We ran r2SCAN on tetragonal Rh5Te (P4/nmm, no. 129) and found that its density is 10.22 g/cm³, its energy above competing phases is 27 meV/atom, its cohesive energy is 5.01 eV/atom and its states at Fermi level is 0.80 per eV per atom.

When FeSi-type OsSi (P213) is calculated with r2SCAN, the volume is 13.5 Å³/atom. When OsSi (P213) is measured, the volume is 13.22 Å³/atom (diffraction).